First-principles data

[PET-MAD-S 1.6 (machine-learned potential)] SrMgSi (#187) (remark: without LO-TO splitting): highest optical phonon frequency at Γ = 335 cm⁻¹
[PET-OMAD-S (machine-learned potential)] LiPF6 (#148) (remark: without LO-TO splitting): highest optical phonon frequency at Γ = 803 cm⁻¹
[PET-OMAD-S (machine-learned potential)] LiNO3 (R-3c) (remark: without LO-TO splitting): highest optical phonon frequency at Γ = 1384 cm⁻¹; vs experimental value: highest zone-centre phonon 1385 cm⁻¹ (single crystal, polarized Raman spectroscopy)
[DFT (PBEsol)] AlB2N2P (I-4m2), -3.6% uniaxial strain along [100] (remark: without LO-TO splitting): highest optical phonon frequency at Γ = 962 cm⁻¹
[DFT (r2SCAN)] CaF2-type CoSi2 (remark: without LO-TO splitting): highest optical phonon frequency at Γ = 348 cm⁻¹
[DFT (PBEsol)] hcp Sc (#194), -4.5% uniaxial strain along [0001], other dimensions held (remark: without LO-TO splitting): highest optical phonon frequency at Γ = 274 cm⁻¹; vs experimental value: unstrained Sc (P63/mmc): highest zone-centre phonon 230.5 cm⁻¹ (inelastic neutron scattering)
[MEAM (force field)] hcp Y (#194) (remark: without LO-TO splitting): highest optical phonon frequency at Γ = 139 cm⁻¹
[DFT (PBE)] TaWMo2 (#225) (remark: without LO-TO splitting): highest optical phonon frequency at Γ = 229 cm⁻¹